Calculated properties

r2SCAN+rVV10 gives the (051) surface of AlBeZnHgCuTe<sub>5</sub> in C2, no. 5 a surface energy γ of 0.48 J/m².
r2SCAN+rVV10 gives Ti<sub>24</sub>ZnCu<sub>3</sub>Se<sub>48</sub>I in Pm, no. 6 a ρ<sub>calc</sub> of 4.85 g/cc, an energy relative to competing phases of 34 meV per atom, a cohesive energy E<sub>c</sub> of 4.62 eV atom⁻¹ and a density of states at the Fermi level of 0.37 per eV per atom.
RPBE gives the (001) surface of BiAg<sub>7</sub>Mg<sub>8</sub> in P4/mmm, no. 123 a DFT-RPBE adsorption energy E<sub>ads</sub> of Cl of -0.28 eV, an OH adsorption energy (RPBE) of -0.18 eV and a RPBE adsorption energy difference ΔE_Cl − ΔE_OH of -0.10 eV.
r2SCAN+D4 predicts that GeTe2 in P63mc has a G-modulus of 4 GPa and a tensile modulus of 10 GPa.
r2SCAN meta-GGA predicts that Zn<sub>2</sub>Y<sub>2</sub>S<sub>5</sub> in P-4m2, no. 115 has an E<sub>f</sub> of -1.75 eV atom⁻¹.
r2SCAN meta-GGA predicts that a dilute Cu impurity in ZrHfC<sub>2</sub> in R-3m, no. 166 has a ΔH<sub>sol</sub>(Cu) of 2.40 eV, an E<sub>sol</sub>(Cu) at the solubility limit of 2.43 eV, a ΔV per Cu atom of 10.0 Å3 and a heat of solution at saturation minus that from the element of 0.03 eV.
r2SCAN+U+rVV10 gives the (100) surface of TiVO<sub>5</sub>H in P-1, no. 2 a surface energy γ of 0.78 J/m².
an estimate of Ce³⁺'s light (r2SCAN+U ΔSCF and a learned potential's force constants, scaled to measurement) predicts that GdNaCs<sub>2</sub>H<sub>2</sub>F<sub>4</sub> in P-3m1, no. 164 has a predicted energy of the 5d–4f luminescence of Ce³⁺ of 1.98 eV.
r2SCAN+rVV10 predicts that beta-beryllium nitride has a V/N of 6.8 Å³/atom. Experimentally, Be3N2 (Ia-3) has a volume of 6.75 Å³/atom (diffraction).
r2SCAN+U predicts that Ta<sub>2</sub>Ti<sub>2</sub>O<sub>9</sub> in Cmmm, no. 65 has a V/N of 12.7 Å³/atom.
r2SCAN+rVV10 predicts that Sn<sub>2</sub>K<sub>3</sub>CsCl<sub>8</sub> in P1, no. 1 has a calculated energy gap of 3.23 eV.
r2SCAN+rVV10 gives BaO<sub>3</sub> in P-42<sub>1</sub>m, no. 113 a bulk elastic modulus of 76 GPa.